DFT results

r²SCAN run on α-MnAs (space group P63/mmc) finished: V/N = 17.4 Å³/atom [expt.: MnAs (Pnma): volume 16.73 Å³/atom (diffraction)]
HSE06 run on β-AlF3 finished: calculated minimum direct band gap = 10.26 eV [expt.: AlF3 (R-3c): band gap 11.0 eV (approximate value)]
r²SCAN run on cubic double perovskite Sr2CrNbO6 finished: V/N = 12.2 Å³/atom
PBEsol run on CaRu2Al2B (space group P4/mmm) finished: heat of formation = -0.47 eV per atom
a fit to the RPA's screening (on r2SCAN's bands) run on Mg2Ge3O8 (space group C2/m) finished: screening parameter = 1.47 Å⁻¹
HSEsol run on ordered ZnSn0.5Si0.5As2 (space group I-4) finished: calculated minimum direct band gap = 1.44 eV, calculated band gap with SOC = 1.32 eV, density = 5.24 g/cm³, energy above the lowest-energy combination of other phases = 7 meV/atom
the study of a defect (r2SCAN+rVV10, against HSE06's band edges, with one trapped carrier's self-interaction removed) run on CdI2-type NiO2, Bi replacing Ni finished: ΔEf of the defect at midgap under optimal growth conditions for its formation = 1.87 eV
the study of a defect (r2SCAN, against HSE06's band edges) run on MgTa2N3 (space group P63/mcm), S interstitial finished: ΔEf of the defect at midgap under optimal growth conditions for its formation = 10.72 eV, interstitial formation energy at mid-gap (elemental reference) = 9.33 eV
r2SCAN+rVV10 run on β-SbBr3(120) surface finished: surface energy = 0.17 J m⁻²
r2SCAN+rVV10 run on MnSnI4(201) surface (space group C2/m) (remark: perhaps lowered by a distortion) finished: surface energy = 0.18 J m⁻²
r²SCAN run on Hf2ZrGe2(111) surface (space group P4/mbm) finished: surface energy = 1.93 J m⁻²
HSE06 with spin-orbit coupling where it matters, averaged at 300 K, over all directions run on HfSe2S (space group P21/m) finished: ⟨mh*⟩ (HSE06) = 1.71 m_e
PBEsol run on Sr5Sn2Bi(001) surface (space group I4/mcm) finished: surface energy = 0.52 J m⁻²
r²SCAN run on BiSc7In8Se16(001) surface (space group C2/m) (remark: may be polar) finished: surface energy = 0.42 J m⁻²
r2SCAN+rVV10 run on orthorhombic perovskite YCoO3(121) surface, spin-unpolarized finished: ionization energy = 5.63 eV
r²SCAN run on KCdB3O6 (space group C2/c) finished: heat of formation = -2.34 eV per atom
PBEsol run on Sr2HoTaO6 (space group P21/c) finished: density = 7.42 g/cm³
r²SCAN run on Sc5As2S (space group Pnma) finished: modulus of rigidity = 53 GPa, tensile modulus = 134 GPa
BEEF-vdW run on Ba6MgHf(BO3)6 (space group R-3) finished: V/N = 14.3 Å³/atom
r²SCAN run on O3-LiMoO2 finished: heat of formation = -2.00 eV per atom
r2SCAN+rVV10 run on Ca3Mg4Sn4 (space group Immm) finished: density = 3.99 g/cm³, energy above the lowest-energy combination of other phases = 11 meV/atom, cohesion energy = 3.10 eV per atom, electronic DOS g(EF) = 0.14 per eV per atom
HSE06 run on LaPdI (space group P-3m1) finished: heat of formation = -1.31 eV per atom
LDA run on YPdAu2 (space group Pmmn) finished: bulk modulus K = 151 GPa
r2SCAN+rVV10 run on AgIn2AlSb2Te2 (space group P-4m2) finished: bulk modulus K = 48 GPa